First-principles data

Task: estimate the HSE06 result for Mo2IrRh (space group P4/mmm, #123) ((001) plane strained biaxially by +2.4%) (remark: doubtful: differences from other cells or methods may come from unequal k-meshes, smearings or other settings; without LO-TO splitting).
Answer: maximum zone-center phonon frequency (no LO-TO splitting) 189 1/cm

Task: estimate the HSE06 result for Nb2VAu9 (space group P-3m1, #164).
Answer: magnetic moment 0.8 μB/atom

Task: estimate the sX-LDA result for Ca2Nb2O7 (space group C2/m).
Answer: calculated lowest direct bandgap 5.617 eV

Task: estimate the r2SCAN result for Tl3TeBr (space group C2/m, #12).
Answer: lowest optical-branch frequency at the BZ center (negative for an imaginary mode) 15.79 1/cm

Task: estimate the PBEsol result for SrLaCu2P2 (space group P-3m1, #164).
Answer: lowest optical-branch frequency at the BZ center (negative for an imaginary mode) 101.6 1/cm, ρph(300 K) in the ab plane 32.88 micro-ohm cm, phonon-limited resistivity along the c axis at 300 K 510.2 micro-ohm cm, electron-phonon coupling strength λ 0.280 and electron mean free path at 300 K 6.319 nm

Q: What does PET-OMat-S (machine-learned potential) give for Sc2AlN3 (space group Cmcm)?
A: The formation energy per atom is -1.6 eV per atom.

Task: estimate the r2SCAN result for Ag3SO4F (space group P-43m, #215).
Answer: formation energy per atom -1.0 eV per atom

Q: What does r2SCAN+D3(BJ)-ATM give for Ca2Ti2SnSiO10 (space group C2, #5)?
A: The calculated energy band gap is 3.1 eV.

Task: estimate the r2SCAN result for HfMoSi (space group Ima2, #46).
Answer: calculated energy band gap 0.0 eV

Q: What does B1WC give for MgZn3SeTe3 (space group Pmm2, #25)?
A: The calculated lowest direct bandgap is 2.185 eV.

Q: What does HSEsol give for PdCd (space group Pm-3m, #221)?
A: The calculated energy band gap is 0.0 eV.

Q: What does PET-MAD-S 1.6 (machine-learned potential) give for YAgS2 (space group P-421m, #113)?
A: The VRH shear modulus G is 33.10 GPa, the VRH-averaged elastic modulus E is 85.85 GPa, the c11 is 111.1 GPa, the c12 is 56.84 GPa, the c13 is 48.82 GPa and the c33 is 103.7 GPa.

Q: What does LDA give for Sb2Se2Te (space group R3m, #160) (ε = -3% along [0001], all other strain components zero)?
A: The lowest optical-branch frequency at the BZ center (negative for an imaginary mode) is 58.26 1/cm.

Task: estimate the r2SCAN+D3(BJ) result for TiClBr3 (space group Cc).
Answer: mass density 3.742 g/cm^3, mean distance to the closest neighbouring atom 2.350 Å, cell parameter a 7.303 Å, unit cell dimension b 14.90 Å, lattice parameter c 6.256 Å and lattice angle β of the conventional cell 122.7 deg

Task: estimate the r2SCANh result for KRb3Ag4Se4 (space group I4mm, #107) (shear strain of +1.8% between the [001] and [110] directions).
Answer: calculated lowest direct bandgap 1.498 eV, E(ε) − E(0) 0.280 meV/atom and τ_shear 0.180 GPa

Q: What does PET-OMat-S+D3(BJ) (machine-learned potential) give for Ga2S2BrI (space group Pmm2, #25)?
A: The lowest optical-branch frequency at the BZ center (negative for an imaginary mode) is 40.21 1/cm.

Task: estimate the PBEsol result for AgZn3InS5 (space group P1, #1) (1 GPa) (remark: without LO-TO splitting).
Answer: maximum zone-center phonon frequency (no LO-TO splitting) 349 1/cm

Task: estimate the WC result for TiIrCoAl (space group F-43m, #216).
Answer: formation energy per atom -0.8 eV per atom

Q: What does HSE06 give for CaY2Ru (space group P4/mmm, #123)?
A: The calculated energy band gap is 0.0 eV.

Task: estimate the r2SCAN result for Hg3Al3Sb3SO2 (space group Cm, #8).
Answer: average nearest-neighbor distance at the 4-coordinate Hg site 2.797 Å

Task: estimate the rVV10 result for AuGaSSe (space group R3m).
Answer: formation energy per atom -0.1 eV per atom

Q: What does PET-OMAD-S (machine-learned potential) give for L11 PtCu (remark: without LO-TO splitting)?
A: The maximum zone-center phonon frequency (no LO-TO splitting) is 238 1/cm.

Q: What does r2SCAN give for CsKLi2ZrSe4 (space group P2, #3)?
A: The mean interatomic distance between cesium and its 16 nearest neighbouring atoms is 4.027 Å and the mean interatomic distance between potassium and its 16 nearest neighbouring atoms is 3.990 Å.

Task: estimate the MACE-MPA-0 (machine-learned potential) result for Ti2WNi (space group Fm-3m) (+0.5% uniaxial strain along [001]).
Answer: lowest optical-branch frequency at the BZ center (negative for an imaginary mode) 174.7 1/cm

Q: What does r2SCAN give for SrCu2O2 (space group I41/amd) (-0.8% uniaxial strain along [110])?
A: The calculated energy band gap is 2.1 eV.
In the lab, unstrained SrCu2O2 (I41/amd) shows a band gap of 3.3 eV.

Q: What does EAM (force field) give for Ti6CuPd (space group Pm-3, #200) (remark: without LO-TO splitting)?
A: The maximum zone-center phonon frequency (no LO-TO splitting) is 417 1/cm.

Q: What does r2SCAN give for CsGeO6I (space group P312, #149)?
A: The lowest optical-branch frequency at the BZ center (negative for an imaginary mode) is 53.74 1/cm.

Task: estimate the HSE12s result for Cd2Zn5Te7 (space group R3m, #160).
Answer: calculated lowest direct bandgap 1.895 eV

Task: estimate the r2SCAN+rVV10 result for Sn2BiSbS5 (space group R3m, #160).
Answer: formation energy per atom -0.4 eV per atom

Q: What does PBEsol give for CdTe (space group R3m, #160)?
A: The calculated energy band gap is 0.7 eV.
Measurements on CdTe (zincblende, F-43m) find a band gap of 1.4 eV.

Task: estimate the GFN1-xTB (tight binding) result for WSi5C6 (space group C222, #21).
Answer: mean atomic volume 12 Å3/atom

Q: What does r2SCAN give for SnGe3C4 (space group Amm2, #38)?
A: The mean atomic volume is 14 Å3/atom.